formula, space group, system, theory, remark, result, experiment
tetragonal HfZnGa2, "P4/mmm, no. 123", on the lattice of TiZnGa2, HSE, -, computed VBM–CBM gap 0.0 eV, -
Ir3Ge, I4/mcm, -, r²SCAN, -, volume 14 A^3/atom, -
orthorhombic Cu2FeSiSe4, "Fmm2, no. 42", -, LDA, -, total magnetic moment per atom 0.0 μB/atom, -
TaVWRu, P4mm, -4.5% uniaxial strain along [110], HSE, without LO-TO splitting, maximum zone-center phonon frequency (no LO-TO splitting) 320 cm-1, -
rhombohedral Na2CaGeCl6, "R3, no. 146", at 2 GPa, TASK, -, computed VBM–CBM gap 5.0 eV, -
tetragonal Ag4TiS4, "I-42m, no. 121", -, PBE0+SOC, -, computed lowest direct bandgap 3.392 eV, -
tetragonal LaGe2, "I4_1/amd, no. 141", on the lattice of LaSi2, GGA-PBEsol, -, DOS within ~0.2 eV of E_F 0.472 states/eV per atom, -
tetragonal Ti2TaPb, "P4/mmm, no. 123", -, LDA, -, volume 18 A^3/atom, -
rhombohedral CaLa2Cu, "R-3m, no. 166", -, PET-OMat-S (machine-learned potential), without LO-TO splitting, maximum zone-center phonon frequency (no LO-TO splitting) 129 cm-1, -
rock-salt LiCl, -, -, PET-OMAD-S (machine-learned potential), without LO-TO splitting, maximum zone-center phonon frequency (no LO-TO splitting) 198 cm-1, "LiCl (Fm-3m): highest zone-centre phonon 201 cm⁻¹ (film, far-infrared transmission)"
monoclinic Cs2SnZn2Te4, "C2/m, no. 12", -, LDA, -, harmonic average of the effective mass of holes over crystal directions 0.699 m_0, -
trigonal Ga2Al2N3As, "P3m1, no. 156", -, r²SCAN, -, cell parameter a 3.318 Å; c-axis lattice parameter 11.11 Å; crystallographic density D_x 4.864 g cm⁻³; mean NN distance 1.994 Å; minimum distance from Al to its nearest neighbors 1.906 Å; maximum first-shell Al–neighbour separation r_max 1.976 Å, -